β-platinum dioxide, under uniaxial strain of -3% in the [001] direction | HSE | lowest optical phonon at the zone centre (negative if imaginary): 186.7 cm⁻¹
A15 V₃Au, +1.2% isotropic strain within the (001) plane | OFR2 | volume: 14 Å³ per atom [measured: unstrained V3Au (Pm-3m): volume 15.57 Å³/atom (diffraction)]
double perovskite Ba₂GdSbO₆ | r²SCAN | lowest optical phonon at the zone centre (negative if imaginary): -59.63 cm⁻¹
orthorhombic ordered Al₀.₆Ga₀.₂In₀.₂N [No. 44], in the unit cell of Sc₃GaInN₅ | DFT-LDA | calculated band gap: 0.8 eV
tetragonal ordered ZnSe₀.₈Te₀.₂ [No. 119] | GGA-PBEsol (remark: without LO-TO splitting) | top optical phonon: 233 cm⁻¹
hexagonal Zr₃CuGa₅ [No. 189] | PET-OMat-S (machine-learned potential) | bulk modulus: 105 GPa
cubic InNiSb [No. 216] | PET-OMAD-S (machine-learned potential) | volume: 20 Å³ per atom
trigonal Ba₃PbTa₂O₉ [No. 164] | MACE-MPA-0 (machine-learned potential) | shear modulus (Hill average): 47.87 GPa | Young's modulus (Hill average): 125.4 GPa | elastic constant C11: 184.9 GPa | elastic constant C12: 71.41 GPa | elastic constant C13: 79.64 GPa | elastic constant C33: 161.3 GPa
ZnSnAs2 [P-4m2] | GW (G0W0 from HSE06) | calculated band gap: 0.6 eV [measured: ZnSnAs2 (I-42d): band gap 0.67 eV]
rhombohedral ordered MgSe₀.₅Te₀.₅ [No. 160], -1.2% isotropic strain within the (0001) plane | PET-OMat-S (machine-learned potential) | lowest optical phonon at the zone centre (negative if imaginary): 40.52 cm⁻¹
CdNSe3 [R-3] | r²SCAN+D3(BJ) | density: 5.747 g/cm³ | mean distance to the nearest neighbour: 2.035 Å | lattice constant a: 6.087 Å | lattice constant c: 19.63 Å | mean distance from the N site to its 4 nearest neighbours: 2.164 Å
tetragonal PdPtNi₂GeSi [No. 99], under uniaxial strain of -0.8% in the [110] direction | r²SCAN (remark: without LO-TO splitting) | top optical phonon: 415 cm⁻¹
tetragonal Zr₃ScAg₄ [No. 107] | r²SCAN | density: 7.798 g/cm³ | mean distance to the nearest neighbour: 2.905 Å | lattice constant a: 4.908 Å | lattice constant c: 13.26 Å | mean distance from the Ag site to its 14 nearest neighbours: 3.126 Å
delafossite silver indium oxide [No. 166], under uniaxial strain of -1% in the [112̄0] direction | HSE | lowest optical phonon at the zone centre (negative if imaginary): 81.21 cm⁻¹
rhombohedral ZrNb₂N₃ [No. 155] | r²SCAN | lattice constant a: 5.253 Å | lattice constant c: 16.69 Å | density: 7.970 g/cm³ | mean distance to the nearest neighbour: 2.214 Å
SrZnSn3 [I4mm] | GGA-PBEsol | resistivity times mean free path, ρλ (along c): 57.36 10⁻¹⁶ Ω m²
Cu2InGaSeTe3 [P1], at 6 GPa | HSE (remark: without LO-TO splitting) | top optical phonon: 253 cm⁻¹
orthorhombic CoPdNi₄ [No. 65], +1.5% isotropic strain within the (001) plane | HISS (remark: doubtful: the cell isn't fully relaxed) | net moment: 1.0 μB per atom
trigonal In₆PAs₄Sb [No. 156] | PET-OMAD-S (machine-learned potential) | volume: 29 Å³ per atom
orthorhombic ordered Sr₀.₅Ca₀.₅Mg₂SiSn [No. 38] | r²SCAN | lowest optical phonon at the zone centre (negative if imaginary): 70.79 cm⁻¹
trigonal Zr₃Nb₂WN₆ [No. 156] | r²SCAN+SOC | volume: 11 Å³ per atom
SrZrO3 [Pnma], +4.5% shear strain between [010] and [100] | GGA-PBEsol (remark: without LO-TO splitting) | top optical phonon: 777 cm⁻¹
trigonal NiCu₂Al₃ [No. 164] | GGA-PBEsol | bulk modulus: 148 GPa
Hf2Cl4IBr3 [P1] | DFT-LDA (remark: doubtful: it includes the strain energy of another functional's geometry) | energy of formation: -1.8 eV per atom